DFT results

Y2O3 (yttrium oxide) (space group Pbcn) by PBE → volume per atom 14 Å3/atom [observed: Y2O3 (Ia-3): volume = 14.87 Å³/atom (diffraction)]
Pd-Ni compound PdNi (space group R-3m) by BLYP → total magnetic moment per atom 0.5 μB/atom
HgZnS2 (mercury zinc sulfide) (space group R3m), +3% (0001) biaxial strain, out-of-plane dimension fixed by LDA (remark: without LO-TO splitting) → highest Γ-point phonon frequency 317 cm⁻¹
RbGeI3 (space group Pm-3m) by PBE → volume per atom 43 Å3/atom [observed: volume = 43.07 Å³/atom (diffraction)]
ZnSe (zinc selenide) (space group P63mc), same cell size and shape as ZnS by PBE → theoretical E_gap 1.9 eV [observed: unstrained ZnSe (wurtzite, P63mc): band gap = 2.83 eV]
Ba2ZrTiO6 (space group Fm-3m), +0.5% uniaxial strain along [001] by PBEsol → E_strain 0.237 meV per atom, uniaxial stress σ (positive in tension) 1.335 GPa
RbBiO2 (rubidium bismuth oxide) (space group C2/c) by revPBE → theoretical E_gap 2.2 eV
Nb-V-Re compound Nb2VRe (space group P2/m), under uniaxial strain of -1% in the [010] direction by PBEsol → softest optical mode frequency at q = 0 (negative if unstable) 159.1 cm⁻¹
WVSSe3 (space group P3m1) by PBE → total magnetic moment per atom 0.1 μB/atom
Ni2In2SnSb (nickel indium tin antimonide) (space group P-4m2) by RPBE → volume per atom 21 Å3/atom
Ag-In-Sn compound AgInSn (space group Imm2) by PBEsol → unit cell dimension a 3.050 Å, lattice parameter b 4.068 Å, c 10.86 Å, theoretical density 8.410 g/cm3, mean nearest-neighbour distance 3.025 Å
Nb-W-Mo compound NbW2Mo2 (space group Fmmm) by SCAN → electronic DOS in a window of about ±0.2 eV centered on the Fermi energy 0.452 states/eV per atom
CeB6 (cerium boride) (space group Pm-3m) by SevenNet-l3i5 (machine-learned potential) → softest optical mode frequency at q = 0 (negative if unstable) 151.4 cm⁻¹
Zn6SeS2Te3 (space group P31m), +0.8% biaxial strain in the (0001) plane by Stillinger-Weber (force field) → volume per atom 25 Å3/atom
α-V2O5 (space group Pmmn), -3.6% biaxial strain in the (001) plane by LDA+U → theoretical E_gap 2.2 eV [observed: unstrained V2O5 (orthorhombic alpha-V2O5, Pmmn): optical gap = 2.47 eV (powder, UV-Vis absorption)]
HfNbC2 (space group P4/mmm), +1.6% biaxial strain in the (100) plane, other dimensions held by PET-MAD-S 1.6 (machine-learned potential) → softest optical mode frequency at q = 0 (negative if unstable) 152.2 cm⁻¹
HfTiGe2 (hafnium titanium germanide) (space group Pmma), under uniaxial strain of -1.2% in the [001] direction by PBEsol → volume per atom 17 Å3/atom
SrCu2PbSe4 (strontium copper lead selenide) (space group Ama2) by r2SCAN+rVV10 (remark: doubtful: it includes the strain energy of another functional's geometry) → enthalpy of formation -0.8 eV per atom
NbWMo2Se8 (niobium tungsten molybdenum selenide) (space group P-6m2), +1.5% [1-100] uniaxial strain, lateral dimensions fixed by r2SCAN+rVV10 → electronic DOS in a window of about ±0.4 eV centered on the Fermi energy 0.219 states/eV per atom
NbTa (space group Pm-3m) by SCAN → volume per atom 18 Å3/atom
InGa2P3 (indium gallium phosphide) (space group R3), at 4.5 GPa by PBE → unit cell dimension a 6.772 Å, c 19.37 Å, theoretical density 4.497 g/cm3, mean nearest-neighbour distance 2.368 Å, min. Ga–1NN distance 2.317 Å, largest Ga–ligand distance in the first coordination shell 2.391 Å
HfPtSi2 (space group Pmmm), on the lattice of TiPtSi2 by LDA → electronic DOS in a window of about ±0.2 eV centered on the Fermi energy 0.436 states/eV per atom, avg. Fermi velocity v_F 5.910 10⁵ m/s
YTe (yttrium telluride) (space group F-43m) by PBEsol (remark: doubtful: it includes the strain energy of another functional's geometry) → relative total energy (P-6m2 phase taken as zero) 500.0 meV per atom
Ta3VO10 (tantalum vanadium oxide) (space group Pm) by PBEsol → hole conductivity effective mass (directional harmonic mean) 3.343 m0